DFT results

In2SnTeBr2 in No. 65; HSE; calculated min. direct gap: 0.85 eV
Cs2BiAuF6 in Fm-3m; HSE; calculated min. direct gap: 3.57 eV
Sr2SiS4 in No. 4; HSE; calculated min. direct gap: 4.15 eV; vs experiment: Sr2SiS4 (monoclinic P21/m): band gap = 4.35 eV (powder, diffuse reflectance)
RbSn2IF4 in No. 12; HSE; calculated min. direct gap: 3.60 eV; density: 4.37 g/cm3; E_compound − E_competing phases: 22 meV atom⁻¹